Simulation summary

Crystal & Symmetry & Case & Method & Remark & Result & measured \\
\hline
HfZr2TiS8 & - & neutral sulfur-site vacancy (VS) (site 1 of 8) in a sheet, 36-atom simulation cell, with respect to the elemental phases & r²SCAN & - & E_f 3.06 eV & - \\
AuSn5P4 (001) & I4/mmm, #139 & thickness t = 13.8 Å & HSE & - & DOS near EF (about ±0.2 eV) 0.315 states/eV per atom & - \\
HfZrVSe6 & R3, #146 & - & HSE06+D3(BJ) & doubtful: the cells may be in different spin or electronic states, so their differences needn't come from the stated change & net spin moment 0.11 Bohr magnetons per atom & - \\
TaTi4Pt3 & Cmmm, #65 & - & vdW-DF3-opt2 & - & DOS near EF (about ±0.4 eV) 1.231 states/eV per atom & - \\
SmSF (100) & P4/nmm, #129 & thickness t = 3.9 Å & HISS & - & maximum spin magnetic moment on a single atom 4.935 μB & - \\
Ni4AgAl5 (110) & P4/mmm, #123 & thickness t = 4.1 Å & GGA-PBEsol & - & surface energy σ 1.65 J/m2 & - \\
ScFe6Ge4 & R-3m & - & r²SCAN & not the ground state & lattice parameter along the a axis 5.089 Å; c 20.17 Å; density 7.382 g/cc; nearest-neighbor distance averaged over all atoms 2.513 Å; shortest interatomic distance 2.488 Å & a = 5.071 Å (295 K, powder X-ray diffraction) \\
Ti3C2Si & P63/mmc & Nb substituting for Ti (3-fold site), 1 in 24 & r²SCAN & - & energy of substitution 0.45 eV & - \\
tetragonal U3Si & - & - & HSE & - & DOS near EF (about ±0.4 eV) 1.119 states/eV per atom & - \\
AgGaO2 & Pna21 & (010) surface, 10.6 Å film & r²SCAN & - & ionisation energy 6.32 eV & - \\
Ga3AlAs3Sb & R3m & - & SevenNet-0 (machine-learned potential) & - & arithmetic mean of the Voigt and Reuss shear moduli 23.38 GPa; VRH-averaged elastic modulus E 61.38 GPa; stiffness matrix element C11 88.02 GPa; stiffness matrix element C12 38.52 GPa; stiffness matrix element C13 35.00 GPa; stiffness matrix element C33 98.00 GPa & - \\
Cu2InSeS2 & Cc & (010) surface, 17.4 Å film & GGA-PBEsol & - & WF 5.51 eV & - \\
Cs2KVCl6 & Fm-3m & Cr substituting for V, 1 in 4 & GGA-PBEsol & - & electron spin polarization in an energy window around EF 100 %; net magnetic moment of the simulation cell (spin only) 9 μB; maximum spin magnetic moment on a single atom 2.812 μB & - \\
AuAlS2 & R-3m & (11-20) surface, 12.3 Å film & GGA-PBEsol & - & electron affinity χ 4.24 eV & - \\
La5Ga2 & C2/c & (001) surface, 4.3 Å film & r²SCAN & doubtful: it includes the strain energy of another functional's geometry & surface energy σ 0.95 J/m2 & - \\
ordered CaMg1.5Zn0.5 (10-10) & P63/mmc, #194 & thickness t = 10.6 Å & r²SCAN & - & DOS near EF (about ±0.2 eV) 0.769 states/eV per atom & - \\
Ta3MnRu2 (110) & P4/mmm, #123 & thickness t = 8.6 Å & r²SCAN & - & nearest-neighbor distance averaged over all atoms 2.589 Å; z_max − z_min of the slab's atomic positions 6.815 Å; shortest interatomic distance 2.458 Å & - \\
WCr5 (100) & C2/m, #12 & thickness t = 8.6 Å & r2SCAN+rVV10 & - & surface energy σ 4.06 J/m2 & - \\
Ba2Mg4Sn3Sb & P-4m2, #115 & neutral interstitial tin (Sn_i), 40-atom supercell & r2SCAN+SOC & doubtful & DOS near EF (about ±0.4 eV) 0.197 states/eV per atom & - \\
heterogenite (HCoO2) & R-3m, #166 & neutral cobalt-site vacancy (VCo), 64-atom supercell & r2SCAN+rVV10 & - & net magnetic moment of the simulation cell (spin only) 3 μB & - \\
Hf5Te4 & I4/m, #87 & - & AM05 & - & DOS near EF (about ±0.4 eV) 0.584 states/eV per atom & - \\
Au2ZnGa2 (0001) & P-3m1, #164 & thickness t = 5.3 Å & GGA-PBEsol & doubtful & WF 4.44 eV & - \\
Hf3ZrCo2 & Pmc21 & - & PET-OMat-S (machine-learned potential) & without LO-TO splitting & highest optical phonon frequency at Γ 228 cm^-1 & - \\
Sc2InSe & R-3m, #166 & - & r2SCAN+SOC & - & DOS near EF (about ±0.4 eV) 0.480 states/eV per atom & - \\